Crystal & Symmetry & System & Method & Volume [Å³/atom] & expt. \\
\hline
epsilon-tantalum nitride & P6̄2m & under biaxial strain of -1.6% in the (0001) plane & r2SCAN+D3(BJ)+SOC & 11 & unstrained TaN (P-62m): volume = 11.34 Å³/atom (diffraction) \\
B1 yttrium monoselenide & - & - & PET-OMAD-S (machine-learned potential) & 23 & volume = 23.76 Å³/atom (diffraction) \\